crystal, symmetry, measured, theory, cell volume per atom [Å³ per atom]
Sb4Te2S, R-3m, -, r2SCAN+rVV10, 30.4
ordered ZnSe0.2S0.8, I-4m2, -, r2SCAN+rVV10, 19.9
Nb2ThCaO8, C2, -, HSE, 13.0
Sn2P2Se6, P21/c, volume = 25.23 Å³/atom (diffraction), r2SCAN+rVV10, 25.8
Be2GeSiN4, I-4, -, r²SCAN, 8.8
CaMg5P4, P-3m1, -, r²SCAN, 20.5
Tm2CoIn8, P4/mmm, -, r²SCAN, 22.4
Zr4CN3, C2/m, -, r²SCAN, 12.3
ThAsTe, P4/nmm, -, r2SCAN+rVV10, 27.4
IrCa3O6, P21/c, -, r²SCAN, 12.8
Ru4Ca3Ge4, I-43m, -, r²SCAN, 19.6
MoTa2, I4/mmm, -, r²SCAN, 17.1
AlUGe2, P4/mmm, -, revTPSS, 18.0
ZnZr3B, Cmcm, -, r²SCAN, 18.5
Zr2Sb, I4/mmm, -, r²SCAN, 22.7
Pb3Sc, Pm-3m, -, r²SCAN, 27.3
MgSr2Ge2O7 melilite, -, -, r2SCAN+rVV10, 14.7
NaAuF4, I4/mcm, volume = 13.90 Å³/atom (diffraction), PBE0, 14.4
MnGe, P213, -, r²SCAN, 14.4
Nb2Ge, Pnma, -, r²SCAN, 17.1
La2Te5, Cmcm, -, r2SCAN+rVV10, 32.2
Sc2BiSe, P63/mmc, -, vdW-DF-cx, 22.9
BiAu2Ca3, Pnma, -, r2SCAN+rVV10, 27.2
antiperovskite IrMn3N, Pm-3m, volume = 11.98 Å³/atom (diffraction), r²SCAN, 12.1